Tl3TaS4 (I-43m); revTPSS; average volume per atom: 28.4 Å³/atom; vs observed: volume = 28.20 Å³/atom (diffraction)
EuIrGe3 (I4mm); vdW-DF3-opt2; formation energy from the elements: -0.62 eV per atom
Sr2SnSe5 (P2_12_12); optB86b-vdW; formation energy from the elements: -1.24 eV per atom
EuCdGeS4 (Ama2); optB86b-vdW; average volume per atom: 23.3 Å³/atom
ErPO4 (I41/amd); HSEsol; lattice constant a: 6.791 Å; unit-cell parameter c: 5.925 Å; vs observed: a = 6.863, c = 6.007 Å (zircon)
antifluorite Rb2S (Fm-3m); optB88-vdW; average volume per atom: 38.3 Å³/atom; vs observed: volume = 37.31 Å³/atom (diffraction)
B2 RhAl (Pm-3m); vdW-DF2; lattice constant a: 3.058 Å; vs observed: a = 2.98 Å (CsCl type)
C49 ZrSi2; optB86b-vdW; compression modulus: 129 GPa
strontium hexaferrite (SrFe12O19); LAK; magnetic moment: 0.62 Bohr magnetons per atom; vs observed: saturation moment per atom = 0.616 μB (M-type, magnetoplumbite, single crystal, 0 K)
spinel LiTi2O4 (Fd-3m); PBEsol; formation energy from the elements: -2.94 eV per atom
Be2SiO4 (R-3); PBE0; calculated bandgap: 8.67 eV; vs observed: band gap = 8.5 eV (single crystal, 300 K, estimate from VUV reflection and luminescence excitation spectra)
Na3WO4Cl (P4/nmm); PBEsol; calculated smallest valence-to-conduction band separation at the same k-point: 4.64 eV